First-principles data

[PBE+D3(BJ)] 3R-MoS2 (#160), atomically thin sheet, 5 layers (remark: doubtful): ionization potential = 4.97 eV [measured: MoS2 (2H monolayer, P63/mmc): ionisation energy = 6.02 eV (monolayer, UPS)]
[PBEsol] NiRuSi4 (#123) (remark: doubtful: the cell and its end members may not have kept one structure): energy of mixing from NiSi2 and RuSi2 in the Fm-3m structure = -56.90 meV/atom
[PBE] (11-20)-oriented InGaPSb surface (#160), 8.6 Å film: ionization potential = 4.80 eV
[rev-vdW-DF2] β-InSe, atomically thin sheet, 1 layer: electron affinity = 4.69 eV [measured: InSe (layered, R3m): electron affinity = 4.45 eV (few layers)]
[optB88-vdW] SbSeI (#62), phosphorus-on-selenium substitution (P(Se)), 1 in 8 (remark: doubtful): net spin moment of the cell = 0.164 μB, largest spin moment on one atom = 0.040 μB
[PBE] cubic perovskite SrCrO3 (#221), neutral chromium vacancy (V(Cr)), 40-atom cell: net spin moment of the cell = 0.702 μB, largest spin moment on one atom = 1.475 μB
[LDA] Pb3ZrTi2O9 (#25), silver-on-lead substitution (Ag(Pb)) (site 2 of 2), 1 in 6: calculated widest gap near the Fermi level = 1.279 eV, calculated gap between filled and empty levels = 0.480 eV
[PBEsol] GaVC2 (#160), neutral vanadium-on-gallium antisite, 28-atom cell: calculated widest gap near the Fermi level = 0.741 eV, calculated gap between filled and empty levels = 0.000 eV
[r2SCAN] YB6 (#221), neutral yttrium vacancy (V(Y)), 28-atom cell: density of states within about 0.4 eV of the Fermi level = 0.055 states/eV per atom
[PBE] (010)-oriented MgZn2O3 surface (#44), 4.9 Å film: surface energy = 0.94 J/m2
[SevenNet-l3i5 (machine-learned potential)] Pd5Au3 (I4/mmm): formation energy = -0.07 eV/atom
[PBEsol] rocksalt MgO: static dielectric constant = 10.0 [measured: static permittivity = 9.65 (periclase, at 1 MHz)]
[rVV10] NbMo2CN2 (#156), phosphorus-on-carbon substitution (P(C)), 1 in 4 (remark: doubtful: it includes the strain energy of another functional's geometry): substitution energy = 1.08 eV
[LDA (VWN)] rocksalt HfN: density of states within about 0.4 eV of the Fermi level = 0.296 states/eV per atom
[PBE0@PBE] zincblende BN: calculated band gap = 6.48 eV [measured: band gap = 6.36 eV (zincblende, 298 K)]
[PBE+D3(BJ)] HfTiSe2Te2 (P3m1) (remark: doubtful): density of states within about 0.4 eV of the Fermi level = 0.343 states/eV per atom
[vdW-DF-cx] In2AlN2P (#8), neutral indium vacancy (V(In)) (site 3 of 4), 36-atom cell (remark: doubtful): net spin moment of the cell = 0.333 μB, largest spin moment on one atom = 0.103 μB
[PET-MAD-S 1.6+D3(BJ) (machine-learned potential)] Sn4SeS7, atomically thin sheet: formation energy = -0.51 eV/atom
[PBEsol] Ag3Ir (Pm-3m): volume = 15.8 Å³/atom
[WC] (0001)-oriented Ti3N2 surface (#167), 7.2 Å film (remark: doubtful: it includes the strain energy of another functional's geometry): surface energy = 3.22 J/m2
[vdW-DF-cx] ScAlN2 (#12): calculated band gap = 0.71 eV
[vdW-DF-cx] Hf2ZrS6 (#12), atomically thin sheet, 1 layer: ionization potential = 6.43 eV
[PBE+D3(BJ)] RuPd4AlI2 (#139), atomically thin sheet, 1 layer: mean distance to the nearest neighbour = 2.711 Å, height between the outermost atoms = 7.739 Å, lattice constant a = 3.894 Å
[PBEsol+U] CsCuO2 (#63), zinc-on-copper substitution (Zn(Cu)), 25% Zn: calculated widest gap near the Fermi level = 1.238 eV, calculated gap between filled and empty levels = 0.347 eV